| crystal | space group | case | method | computed minimum direct energy gap [eV] | measured |
|---|---|---|---|---|---|
| ZrTiO4 | C2/m | -0.75% biaxial strain in the (010) plane | PBEsol | 3.412 | unstrained ZrTiO4 (alloy, Pbcn): band gap 3.65 eV (diffuse reflectance at room temperature) |
| Ga3AsSb2 | I-4m2 | - | HSE06 | 0.699 | - |
| CdZn2O3 | Cm | +3% uniaxial strain along [100] | GLLB-SC | 1.484 | - |
| SrSnCO | P3m1 | - | HSE06@PBE | 1.374 | - |